Simulation summary

r2SCAN+rVV10 gives Sc(SCN)S in #59 a cell volume per atom of 22.5 A^3/atom.

r2SCAN gives Li3Pd in Fm-3m a ρ_ph(300 K) along the best-conducting direction (r2SCAN) of 10.77 μΩ cm.

r2SCAN gives LiNi2Al4 in #141 a cell volume per atom of 13.5 A^3/atom.

r2SCAN predicts that orthorhombic MoRuP has a cell volume per atom of 13.5 A^3/atom.

a learned potential, quasi-harmonic to first order, on a structure that the potential relaxed and DFT didn't gives LiNi2FeO4 in I4/mmm an α_L (directional avg., 300 K, ML potential) of 10.8 10⁻⁶/K, a linear thermal expansivity α averaged over 300–1000 K with a machine-learned force field of 12.7 10⁻⁶/K, a MLIP-predicted mode-averaged Gruneisen parameter at T = 300 K of 1.60, a (∂P/∂T)_V at 300 K from a machine-learned interatomic potential of 5.85 MPa/K, an axial thermal expansivity along a at T = 300 K using a machine-learned force field of 10.0 10⁻⁶/K and a b-axis CTE at 300 K (ML potential) of 10.0 10⁻⁶/K.

r2SCAN gives KCu2Si in #166 a phonon-limited electrical resistivity at 300 K in the lowest-resistivity direction of 11.86 μΩ cm, an electrical resistivity anisotropy ratio (max/min) of 42.06, a phonon contribution to the resistivity at 77 K (Ziman formula, r2SCAN meta-GGA) of 3.35 μΩ cm, a r2SCAN relative temperature coefficient of the electron-phonon resistivity, d(ln ρ)/dT, at 300 K of 0.36 % per K, an electron transport lifetime τ_tr at 300 K (Drude model, r2SCAN) of 9.8 fs and a r2SCAN plasma frequency of 5.34 eV.

r2SCAN predicts that LiAlF4 in #12 has a heat of formation of -3.54 eV per atom.

Boltzmann transport with scattering in proportion to the density of states (r2SCAN's bands fitted to HSE06's, with spin-orbit coupling) gives Ba2AlNbO6 in #225 (temperature: 600, bands: hse06, doping: 21) a Seebeck coefficient α with DOS-proportional scattering at an n-type doping level of 10²¹ cm⁻³ and 600 K of -153 μV K⁻¹ and a p-type Seebeck coefficient S (p = 10²¹ cm⁻³, T = 600 K, τ⁻¹ ∝ DOS) of 197 μV K⁻¹.

r2SCAN predicts that Sr2ScSbO6 in #225 has an optical dielectric constant of 3.86.

r2SCAN+rVV10 gives InSn8 in #74 a computed Kane energy parameter of the lowest vertical band-to-band transition of 0.98 eV.

r2SCAN predicts that LaScZn2 in #123 (without spin polarization) has a heat of formation of -0.34 eV per atom.

r2SCAN+D4 predicts that PtHf2Se4S2 in P-3m1 has a heat of formation of -1.27 eV per atom.

r2SCAN+rVV10 gives CsBaI3 in #63 a magnetic moment of 0.00 μB per atom.

PBEsol predicts that CeOs2 in Fd-3m has a phonon-limited electrical resistivity at 300 K in the lowest-resistivity direction of 95.46 μΩ cm, an electrical resistivity anisotropy ratio (max/min) of 1.00, a Ziman resistivity ρ_e-ph at T = 77 K of 20.35 μΩ cm, a temperature coefficient of the phonon-limited resistivity at 300 K of 0.34 % per K, an electron mean free time in the Drude model at 300 K of 11.9 fs and a Drude plasma frequency ω_p from PBEsol of 2.08 eV.

r2SCAN+rVV10 with independent particles and r2SCAN+rVV10's gap gives Ga2TeSe2 in I41md a high-frequency dielectric constant ε_∞ in the independent-particle approximation of 7.23 and a polarization anisotropy of the absorption onset of 0.01 eV.

r2SCAN gives BaPdIn in #198 a mass per unit volume of 6.31 g/cm3, a ΔE vs. competing phases of 3 meV per atom, a cohesive energy of 3.51 eV per atom and a Fermi-level density of states of 0.57 per eV per atom.

r2SCAN+rVV10 predicts that TiReRuSb in #129 has a magnetic moment of 0.00 μB per atom.

a fit to the RPA's screening (on r2SCAN's bands) predicts that In3I2Cl in #12 has an inverse screening radius of 1.13 Å⁻¹.

r2SCAN+rVV10 gives PdSnS in #198 a cell volume per atom of 19.3 A^3/atom.

HSE06 gives Ba2BiBr in #166 a computed band gap E_g of 1.30 eV.

DD-r2SCANH with spin-orbit coupling gives Ac2NbO4N in #62 an E_g^dir − E_g (DD-r2SCANH) of 0.11 eV.

HSE06 gives Cs2Ni3S4 in #194 a computed band gap E_g of 2.40 eV.

When UO3 (Pm-3m) is measured, the volume is 18.06 Å³/atom (diffraction). r2SCAN+rVV10 gives UO3 in #63 a cell volume per atom of 14.3 A^3/atom.

r2SCAN, for the best-conducting or the mean polarisation gives Zr3Cu4Si4 in Immm an energy of the lowest-lying plasmon mode for the most conducting or the mean polarization of 17.78 eV.